DFT results

| Compound | Symmetry | Case | Method | Mean atomic volume [Å^3/atom] | measured |
|---|---|---|---|---|---|
| rocksalt titanium carbide | Fm-3m | +0.5% uniaxial strain along [110] | PET-OMat-S (machine-learned potential) | 10.2 | unstrained TiC (Fm-3m): volume = 10.13 Å³/atom (diffraction) |
| cubic CrIr₃ | Pm-3m | -0.75% biaxial strain in the (110) plane | r2SCAN | 13.6 | - |
| triclinic ordered AgTe₀.₂₅S₁.₇₅ | P1 | +2.4% biaxial strain in the (001) plane | PBEsol | 21.8 | - |
| ScNbS4 | P2/c | - | r2SCAN | 21.3 | - |